DFT (PBEsol) predicts that YNbN2 in No. 194 has a lowest optical phonon at the zone centre (negative if imaginary) of 117.4 cm⁻¹. DFT (PBEsol) predicts that Lu2B2O4SeS in No. 8 (remark: doubtful) has a hole mass (harmonic mean over directions) of 0.686 m_e. hybrid DFT (HSE06) gives InGa2Ge in No. 47 (remark: doubtful: it includes the strain energy of another functional's geometry) a formation energy of 0.16 eV/atom. sX-LDA gives CuBiS2 in No. 62 (-2.4% [001] uniaxial strain, lateral dimensions fixed) a calculated band gap of 1.27 eV. As measured, unstrained CuBiS2 (Pnma) has a band gap of 1.65 eV (approximate value). DFT (PBEsol) predicts that SrTiSb in No. 139 (remark: without LO-TO splitting) has a highest zone-center phonon of 225 cm-1. DFT (PBEsol) predicts that TaNbRu in No. 107 has a bulk modulus of 243 GPa. SevenNet-l3i5 (machine-learned potential) gives Mg8NiRh3 in C2/m a formation energy of -0.35 eV/atom. PET-OMat-S+D3(BJ) (machine-learned potential) gives Al3GaS6 in P1 a volume of 21.0 Å³/atom. PET-OMat-S (machine-learned potential) gives Ni7Al in No. 139 an elastic constant C44 of 130.2 GPa, a Poisson's ratio (Hill average) of 0.303, a longitudinal speed of sound in a polycrystal of 6.183 km/s, a transverse speed of sound in a polycrystal of 3.287 km/s and an elastic Debye temperature of 491.9 K. DFT (r2SCAN) predicts that Hg4SSe2Te in No. 12 has a mean distance from the Hg site to its 6 nearest neighbours of 2.899 Å. r2SCAN+D3(BJ) gives bromine monochloride in No. 63 ((100) biaxial strain, ε∥ = +1%, ε⊥ = 0) (remark: doubtful: it relaxed to a cell whose proportions differ from the given one's by over 8%; without LO-TO splitting) a highest zone-center phonon of 278 cm-1. DFT (r2SCAN) predicts that yttrium indium oxide in No. 8 has a volume of 13.1 Å³/atom. In experiments on YInO3 (P63cm), the volume is 13.86 Å³/atom (diffraction). DFT (r2SCAN) predicts that BaSrGa4O8 in P-31m has a formation energy of -2.45 eV/atom. HSE03 gives FePt2Ni in No. 123 (remark: without LO-TO splitting) a highest zone-center phonon of 233 cm-1. HISS+SOC predicts that Al4GeSb2Te in No. 121 has a shear modulus (Hill average) of 34.99 GPa, a Young's modulus (Hill average) of 87.68 GPa, an elastic constant C11 of 91.57 GPa, an elastic constant C12 of 42.79 GPa, an elastic constant C13 of 42.47 GPa and an elastic constant C33 of 93.48 GPa. PET-OMAD-S (machine-learned potential) gives Ta3AlB8 in No. 191 a formation energy of -0.55 eV/atom.